First-principles data

We ran r2SCAN+rVV10 on delafossite AgInO2 (R-3m) and found that its shear modulus μ is 30 GPa and its tensile modulus is 84 GPa.
We ran r2SCAN+U on SnV2O6 (C2/m) and found that its magnetization M is 0.0 μB/atom.
When Ba2YCu3O7 (Pmmm) is measured, the volume is 13.33 Å³/atom (diffraction). When Ba2YCu3O7 (Pmmm) is calculated with r2SCAN, at 300 K with vibrations, the phonon-corrected volume V at 300 K from the r2SCAN meta-GGA is 13.44 Å^3/atom.
When 3R-ZrCl2 (R3m) is calculated with perturbation theory (r2SCAN), the ε∞ used in AMSET is 8.9.
When Sr3SiO5 (P4/ncc) is calculated with r²SCAN, the D_calc is 4.72 g/cc, the decomposition energy (negative if stable) is 6 meV per atom and the cohesive energy is 5.91 eV/atom.
We ran an optimally tuned hybrid with spin-orbit coupling on NbAs3O8 (Pc) and found that its calculated band gap Eg is 3.8 eV.
We ran r2SCANh on Ba(IO3)2 (C2/c) and found that its calculated band gap Eg is 5.0 eV.
When MgPtF6 (R-3) is calculated with r²SCAN, the r2SCAN electronic dielectric constant is 2.56.
We ran r²SCAN on the (001) surface plane of Ti4WIr3 (I4/mmm) and found that its surface energy σ is 2.5 J m⁻².
We ran GGA-PBEsol on Mn3Co4Al (I4/mmm) and found that its average phonon-limited current spin polarization is 100 %, its highest spin polarisation of the phonon-limited conductivity along any direction is 100 %, its magnitude of the average transport spin polarization (electron–phonon scattering only) is 100 % and its smallest principal value of the phonon-limited resistivity tensor at 300 K is 32.69 uOhm cm.
We ran r²SCAN on Hf2TlC MAX phase and found that its atomic volume is 18 Å^3/atom.
When Ta2W3Re2 (I4/mmm) is calculated with r²SCAN, the atomic volume is 16 Å^3/atom.
When Sr7ZrN6 (Pbcn) is calculated with r²SCAN, the atomic volume is 20 Å^3/atom.
When ScInTe2 (R-3m) is calculated with r²SCAN, the formation enthalpy is -1.0 eV/atom.
When In3AsP2 (Cc) is calculated with a calculation of effective masses (r2SCAN on HSE06's structure, without spin-orbit coupling), the conduction-band density of states effective mass is 0.06 m0, the hole density-of-states effective mass is 1.18 m0, the average hole effective mass is 0.48 m0, the minimum energy separation to the next conduction band for states near the CBM is 0.82 eV, the electron effective mass in the lightest direction is 0.06 m0 and the m*e along the heaviest axis is 0.06 m0.
We ran r2SCAN's bands fitted to HSE06's (without spin-orbit coupling) on Mg2Ge2As3P (C2) (temperature: 600, bands: hse06, carriers: holes, doping: 19) and found that its Eg (HSE06) of the input bands is 1.77 eV.